First-principles data

We ran vdW-DF3-opt1 on a film, in (111) orientation, of ZrRb$_2$Br$_6$ (thickness: approx. 12 Å, indexing: ordered cell, substitution: K for outermost Rb) and found that its electron affinity is 3.9 eV.

We ran TASK on a sheet of Mo2S2SeTe in C2/m (3 layers) (remark: doubtful) and found that its electron affinity is 3.4 eV.

When the (100) facet of tetragonal PdCs$_2$H$_4$ in P4$_2$/mnm (6.1 Å thick film) is calculated with BEEF-vdW, the electron affinity is 1.7 eV.

We ran DFT-PBEsol on the (11$\bar{2}$0) facet of rhombohedral SnPbSe$_2$ in R$\bar{3}$m (4.3 Å thick film) and found that its electron affinity is 3.5 eV.

When the (110) facet of orthorhombic CuScSrTe$_3$ in Cmcm (8.0 Å thick film) is calculated with GAM, the electron affinity is 3.4 eV.

We ran DFT (r2SCAN) on the (010) facet of monoclinic GdNbO$_4$ (gadolinium niobate) in P2/c (10.9 Å thick film) and found that its electron affinity is 3.6 eV.

When the (100) facet of tetragonal MnNaRb$_2$F$_6$ in I4/mmm (11.7 Å thick film) is calculated with hybrid DFT (HSE06), the electron affinity is 3.5 eV.

When the (001) surface of Y2HfO5 in Cmcm (5.4 Å film) is calculated with HSE06@PBE, the electron affinity is 1.3 eV.

When the (11$\bar{2}$0) facet of rhombohedral Ga$_5$N$_2$P$_2$Sb in R3m (3.6 Å thick film) is calculated with HISS+SOC (remark: doubtful: this k-mesh is coarse for a metal), the electron affinity is 3.2 eV.

When the (010) surface of GeSiO4 in Cmmm (6.1 Å film) is calculated with DFT-PBEsol, the electron affinity is 5.5 eV.

When a nanosheet of monoclinic PtSn$_4$S$_{10}$ in C2/m (1 monolayer) is calculated with r2SCAN+D3(BJ), the electron affinity is 4.8 eV.

When the (100) surface of CsRbCaCl4 in I4mm (8.0 Å film) is calculated with vdW-DF-C09, the electron affinity is 0.9 eV.

When the (001) facet of monoclinic TaBa$_2$Li$_3$N$_4$ in C2/c (19.2 Å thick film) is calculated with hybrid DFT (HSE06), the electron affinity is 1.1 eV.

We ran mBEEF on the (001) facet of monoclinic cesium tin chloride (23.0 Å thick film) and found that its electron affinity is 3.2 eV. Measurements on CsSnCl3 (Pm-3m) find an electron affinity of 3.47 eV (film, IPES aligned with DFT DOS).

We ran DFT (LDA) on the (100) facet of tetragonal AlAg$_2$BO$_4$ in I$\bar{4}$ (9.6 Å thick film) and found that its electron affinity is 4.9 eV.

When the (001) facet of monoclinic MgLiCl$_2$Br in P2$_1$/m (9.0 Å thick film) is calculated with AM05, the electron affinity is 2.7 eV.